First-principles data

formula & space group & case & theory & remark & result & expt. \\
\hline
gas-phase reaction Al(NEtMe)3 + H2O → Al(NEtMe)2(OH) + HNEtMe & - & - & r2SCAN-D4//PBE0-D3(BJ) & not checked against measurements; the saddle lies below the separated products; the reactants first form a complex; the barrier from the reactants' complex may be much higher & HTS − ΣH(separated reactants) at 298 K, one step -66.1 kJ/mol & - \\
a-InGaZnO (In:Ga:Zn = 5:1:6) & - & O atom (bonded to 2 In and 1 Zn; 3.36 Å from the defect) at interstitial H (charge -1; as a hydroxyl; nearest metals Zn at 2.3 Å, Zn at 2.4 Å, Zn at 2.8 Å, Zn at 2.8 Å and In at 2.8 Å) & LAK on r2SCAN geometries & such values missed their lab check; a learned potential made the glass; it may ionize in a larger cell; metals trap two of the electrons, and in HSE06 such forms are almost never as stable as charge +1; includes a lasting rearrangement of the glass & ¹⁷O QCC (C_Q) -4.91 MHz & - \\
gas-phase EI fragmentation GaH(NH2)2 + e⁻ → [Ga(NH2)2]⁺ + H + 2e⁻ & - & - & CCSD(T)//ωB97X-D3(BJ) & not checked against measurements & 0 K thermochemical threshold energy 10.23 eV & - \\
Pb single atom on defective free-standing 1H-WSe2 monolayer with one missing W atom & - & - & HSE06+rVV10 on r2SCAN+rVV10 geometries & not checked against measurements; assumes that the spin changes freely; leaving the opening costs more & penetration barrier through the sheet from the most stable site 1.65 eV & - \\
otherwise clean Si(001)-2×1 & - & reaction SiCl3* → SiCl2* + Cl* (decomposition of an adsorbed fragment; the group's Cl moves to a surface Si atom that is two bonds from its site, and its Si atom bonds to a surface Si atom that is two bonds from its site) at the two atoms of one dimer (Si-SiCl3 and Si-Cl), 2.36 nm² cell & HSE06-D3(BJ)//r2SCAN+rVV10 & not checked against measurements & ΔEr (product at best site found) -0.73 eV & - \\
reaction SiH2Cl2* → SiHCl2* + H* on Si-terminated CoSi2(111) precovered with 6.3 CH2CHCH2 per nm² & - & A = 1.12 nm² & rev-vdW-DF2 & the surface itself rearranges; the search may have missed a lower arrangement of the layer; the barrier may be too low, as DFT didn't follow the whole path; a lower path may have been missed & transition-state Si–H bond length for the bond being broken 2.18 Å; ν_imag of the transition state (magnitude, slab frozen) 226 cm⁻¹; total net Bader charge of the adsorbed species in the TS geometry -0.49 e; ΔZPE‡ (forward) -0.09 eV & - \\
Ag on W's site in amorphous W2N & - & mean over sites & RPBE on r2SCAN geometries & not checked against measurements; a learned potential made the glass; some hops end in hardly any well; only 2 sites gave a value; sites were chosen for an easy hop of the host's atom & energy barrier for hopping into an adjacent W vacancy 0.46 eV; vacancy-mechanism activation energy referenced to W self-diffusion, ΔEm − Eb with Eb positive for attraction -0.90 eV & - \\
polar orthorhombic (Pca21) Hf0.5Zr0.5O2 & - & (111) film at -2% biaxial strain, one quasi-random Hf16Zr16O64 cell & DFT-LDA & not checked against measurements & unit-cell parameter a 5.150 Å; unit-cell parameter b 4.963 Å; c-axis lattice constant 4.982 Å & - \\
intermediate of the gas-phase oxidative addition Ru(acac)2(CO) + SiH4 → RuH(SiH3)(acac)2(CO) & - & singlet, with both the old and the new bonds; acac: acetylacetonate & PW6B95-D3(BJ)//ωB97X-D3(BJ) & not checked against measurements & ΔH_298 with respect to the isolated reactants -70.5 kJ/mol & - \\
amorphous indium zinc oxide with an atomic In:Zn ratio of 1:2 & - & Zn atom (bonded to 5 O at 2.00 to 2.24 Å), pristine, quenched model 2 & r2SCAN with semicore states & such values missed their lab check; a learned potential made the glass & QCC C_Q for Zn-67 -11.2 MHz & - \\
NCHCHN adsorbed on Al/Ni-terminated NiAl(110) & - & - & RPBE//rev-vdW-DF2 & the same calculation in rev-vdW-DF2 missed its lab check & ΔEf (vs. NH3(g), CH4(g), H2(g)) 4.20 eV & - \\
the gas-phase oxidative addition Ru(CO)4 + SiH2Cl2 → Ru(SiH2Cl)Cl(CO)4 & - & - & transition-state theory with Eckart tunneling on ωB97M-V//ωB97X-D3(BJ) & this method missed its lab check on rates; overstated, as the saddle lies below the reactants; may be far slower at low pressure & log₁₀ of the rate coefficient in cm³ molecule⁻¹ s⁻¹ at 100 °C in the high-pressure limit -14.4; log₁₀ of the rate coefficient in cm³ molecule⁻¹ s⁻¹ at 200 °C in the high-pressure limit -14.6; log₁₀ of the rate coefficient in cm³ molecule⁻¹ s⁻¹ at 300 °C in the high-pressure limit -14.7; log₁₀ of the rate coefficient in cm³ molecule⁻¹ s⁻¹ at 400 °C in the high-pressure limit -14.7 & - \\
carbon & #194 & graphite-like structure, under pure shear stress on (0001) along [2-1-10] & r2SCAN+rVV10 & - & strain normal to the shear plane at 10.9% shear strain 0.6 %; strain normal to the shear plane at 11.4% shear strain 0.6 %; strain normal to the shear plane at 12.2% shear strain 0.6 %; strain normal to the shear plane at 14% shear strain 0.7 %; strain normal to the shear plane at 17.5% shear strain 0.9 % & - \\
black P & Cmce & - & r2SCAN+rVV10//rev-vdW-DF2 & on a k-mesh that can miss the band edges & computed band gap 0.01 eV & band gap 0.33 eV (black phosphorus (orthorhombic), 4.4 K, scanning tunneling spectroscopy) \\
aqueous cleavage of the Si-Si bond of SiH2-SiH2 in the ring SiH2(SiH2)5 (a cluster model of amorphous silicon) by water & - & competing direct path, no adduct formed, not the lowest path found, 3 extra explicit waters, pure water & ωB97M-V/SMD//B3LYP-D4 & this method missed its lab check; rough, as a constrained structure stands in for a saddle & free energy of activation ΔG_act (25 °C, max. rise from reactants or any prior minimum) 130.7 kJ/mol & - \\
surface reaction RhCl(CO)2(ads) + O(ads) → RhCl(CO)(ads) + CO2(ads) on Rh(111) & - & - & rev-vdW-DF2 & this method puts whole depositions too far uphill & reaction energy E_rxn, non-interacting separate adsorbates 0.55 eV & - \\